DFT results

Formula; Symmetry; System; Theory; Remark; Result; measured
hexagonal GaCo₃NbTa; #187; -; DFT-r2SCAN; -; density of states within about 0.4 eV of the Fermi level 1.189 states/eV per atom; -
trigonal Ni₃Y₂LuSb₃; #156; (112̄0)-oriented surface, 4.5 Å thick film; DFT-PBE; -; electron affinity 3.16 eV; -
orthorhombic SnBa₂O₄; #55; -; B3LYP; -; "theoretical widest gap near the Fermi level 3.925 eV; theoretical gap between filled and empty levels 3.925 eV"; -
ScNbGa2Sb2; Amm2; (010) surface, 3.9 Å film; DFT-PBEsol; doubtful; density of states within about 0.2 eV of the Fermi level 1.033 states/eV per atom; -
beta-GaLiO₂; -; -; WC; -; "theoretical widest gap near the Fermi level 3.218 eV; theoretical gap between filled and empty levels 3.218 eV"; band gap 5.2 eV
hexagonal MoP; -; -; DFT (LDA); doubtful: it includes the strain energy of another functional's geometry; formation energy -0.73 eV/atom; -
orthorhombic Ru; #63; -; DFT-PBEsol; -; "density of states within about 0.4 eV of the Fermi level 0.803 states/eV per atom; Drude plasma energy (mean over directions) 8.882 eV; resistivity times mean free path, ρλ (mean over directions) 4.597 10⁻¹⁶ Ω m²"; Ru (P63/mmc): product of resistivity and mean free path 5.06 10⁻¹⁶ Ω m² (film, by Fuchs' model, Fuchs-Sondheimer fit of resistivity against thickness)
Nb4C3N2; C2/m; -; PET-OMat-S (machine-learned potential); -; formation energy -0.43 eV/atom; -